crystal, symmetry, system, theory, result, lab value
Y2Pd2Pb, P4/mbm, -, DFT-r2SCAN, lattice constant a 7.784 angstrom; lattice parameter c 3.715 angstrom; ρ 8.822 g cm⁻³; mean nearest-neighbour (NN) spacing 2.872 angstrom; shortest Pd–neighbor distance in the first coordination shell 2.746 angstrom; largest Pd–ligand distance in the first coordination shell 3.078 angstrom, "a = 7.726, c = 3.678 Å (diffraction)"
TlGaBi2, P4/mmm, -, DFT-PBE, lattice constant a 4.835 angstrom; lattice parameter c 5.071 angstrom; ρ 9.693 g cm⁻³; mean nearest-neighbour (NN) spacing 3.419 angstrom; shortest Tl–neighbor distance in the first coordination shell 3.419 angstrom; largest Tl–ligand distance in the first coordination shell 3.503 angstrom, -
ordered Hf0.5Ti0.5WO4, Pmmm, (010) in-plane biaxial strain of -1.6%, DFT-r2SCAN, lattice constant a 2.911 angstrom; lattice parameter b 6.751 angstrom; lattice parameter c 6.805 angstrom; ρ 8.965 g cm⁻³; mean nearest-neighbour (NN) spacing 1.987 angstrom; shortest O–neighbor distance in the first coordination shell 1.969 angstrom, -
ordered Ga2P0.5Sb0.5Bi, I-42m, under 1.5 GPa, DFT-PBEsol, lattice constant a 5.976 angstrom; lattice parameter c 12.01 angstrom; ρ 6.578 g cm⁻³; mean nearest-neighbour (NN) spacing 2.487 angstrom; shortest Bi–neighbor distance in the first coordination shell 2.674 angstrom; largest Bi–ligand distance in the first coordination shell 2.674 angstrom, -
KLi2AuO2, I4mm, uniaxially strained by +0.5% along [110], DFT-PBE, lattice constant a 3.937 angstrom; lattice parameter c 11.59 angstrom; ρ 5.211 g cm⁻³; mean nearest-neighbour (NN) spacing 2.124 angstrom; shortest O–neighbor distance in the first coordination shell 2.017 angstrom; largest O–ligand distance in the first coordination shell 2.305 angstrom, -
PbSnSSe, R3m, +2% biaxial strain in the (0001) plane, DFT-PBEsol, lattice constant a 4.265 angstrom; lattice parameter c 20.04 angstrom; ρ 6.894 g cm⁻³; mean nearest-neighbour (NN) spacing 2.941 angstrom; shortest Pb–neighbor distance in the first coordination shell 2.968 angstrom; largest Pb–ligand distance in the first coordination shell 3.047 angstrom, -
FeCoB2, Pmn21, (010) in-plane biaxial strain of -1.5%, DFT-PBE, lattice constant a 2.946 angstrom; lattice parameter b 5.413 angstrom; lattice parameter c 3.899 angstrom; ρ 7.284 g cm⁻³; mean nearest-neighbour (NN) spacing 1.944 angstrom; shortest Fe–neighbor distance in the first coordination shell 2.117 angstrom, -
AlSb, F-43m, -, DFT-PBEsol, lattice constant a 6.169 angstrom; ρ 4.209 g cm⁻³; mean nearest-neighbour (NN) spacing 2.671 angstrom, "a = 6.13 Å (single crystal, 300 K), density 4218 kg/m³ (298 K)"
HfZrCN, P4/mmm, under 4.5 GPa, DFT-PBEsol, lattice constant a 3.226 angstrom; lattice parameter c 4.553 angstrom; ρ 10.36 g cm⁻³; mean nearest-neighbour (NN) spacing 2.276 angstrom; shortest Hf–neighbor distance in the first coordination shell 2.276 angstrom; largest Hf–ligand distance in the first coordination shell 2.281 angstrom, -
AlVC2, R3m, -, DFT-PBE, lattice constant a 3.274 angstrom; lattice parameter c 15.42 angstrom; ρ 3.548 g cm⁻³; mean nearest-neighbour (NN) spacing 1.905 angstrom, -
Co3NiC2, Pm, -, DFT-PBEsol, lattice constant a 4.292 angstrom; lattice parameter b 2.842 angstrom; lattice parameter c 4.375 angstrom; ρ 8.076 g cm⁻³; mean nearest-neighbour (NN) spacing 1.869 angstrom; β (conventional cell) 91.06 degrees, -
ordered Sn0.25Ge0.25Si0.5O2, Cmm2, (100) in-plane biaxial strain of +1.6%, DFT-PBEsol, lattice constant a 6.101 angstrom; lattice parameter b 6.376 angstrom; lattice parameter c 5.866 angstrom; ρ 5.465 g cm⁻³; mean nearest-neighbour (NN) spacing 1.831 angstrom; shortest Sn–neighbor distance in the first coordination shell 2.030 angstrom, -
Bi8Te9, R-3m, (0001) in-plane biaxial strain of -1%, r2SCAN+D3(BJ), lattice constant a 4.369 angstrom; lattice parameter c 106.9 angstrom; ρ 7.948 g cm⁻³; mean nearest-neighbour (NN) spacing 3.084 angstrom; shortest Te–neighbor distance in the first coordination shell 3.049 angstrom; largest Te–ligand distance in the first coordination shell 3.256 angstrom, unstrained Bi8Te9 (R-3m): a = 4.425 Å (powder XRD)
Hg2BiCl, R3m, -, DFT-PBE, lattice constant a 4.969 angstrom; lattice parameter c 21.46 angstrom; ρ 7.008 g cm⁻³; mean nearest-neighbour (NN) spacing 2.889 angstrom, -
CuAu-ordered Ga0.5In0.5P, -, -, DFT-PBEsol, lattice constant a 3.988 angstrom; lattice parameter c 5.690 angstrom; ρ 4.522 g cm⁻³; mean nearest-neighbour (NN) spacing 2.417 angstrom; shortest P–neighbor distance in the first coordination shell 2.382 angstrom; largest P–ligand distance in the first coordination shell 2.522 angstrom, -
δ-GaSe, P63mc, -, PBE+D3(BJ), lattice constant a 3.771 angstrom; lattice parameter c 31.83 angstrom; ρ 5.039 g cm⁻³; mean nearest-neighbour (NN) spacing 2.459 angstrom, "a = 3.755, c = 31.99 Å (δ, single crystal, X-ray diffraction); GaSe (hexagonal): density 5.03 g/cm³ (300 K)"